DFT results

Compound, Space group, System, observed, Theory, Remark, Result
tetragonal Pb2CGe, #115, "P_{Ge}, 12.5% P", -, GGA-PBEsol, -, density of electronic states g(E) within roughly 0.4 eV on either side of the Fermi level 0.301 states/eV per atom
MnP-type PtSi, -, "neutral Si_{Pt}, 32-atom cell", -, GGA-PBEsol, -, average displacement of first-nearest-neighbor atoms away from the defect site 0.016 angstrom; displacement d_max of the most displaced host atom 0.206 angstrom
rhombohedral TaKO3, #160, -, "TaKO3 (Pm-3m): volume = 12.69 Å³/atom (298 K, diffraction)", GGA-PBEsol, -, volume per atom 13 Å³ per atom
Cu3Zn, R-3m, "(11-20) surface, 7.6 Å film", -, GGA-PBE, -, vacuum work function 4.3 eV
AlGaB2N4, Amm2, -, -, PET-MAD-S 1.6+D3(BJ) (machine-learned potential), -, shear modulus (VRH average) 184.0 GPa; Hill-averaged Young's modulus 452.0 GPa; highest phonon frequency at q = 0 for the cell used in the calculation 968.2 cm⁻¹; alloy formation enthalpy from the Amm2 parent compounds AlB3N4 and AlGa3N4 139.0 meV/atom; Poisson's ratio νH in the Hill approximation 0.229; Vickers hardness HV from an empirical formula 27.78 GPa
SnSe2, I-42d, "(110) surface, 8.2 Å film", SnSe2 (P-3m1): electron affinity = 5.18 eV (n-type), GGA-PBEsol, -, CBM depth below vacuum 4.8 eV
trigonal Ga2InAs2Sb, #156, -, -, GGA-PBEsol, doubtful, density of electronic states g(E) within roughly 0.4 eV on either side of the Fermi level 0.048 states/eV per atom
tetragonal PtBaSi3, #107, "(100) surface, 6.6 Å film", -, r²SCAN, -, vacuum work function 3.7 eV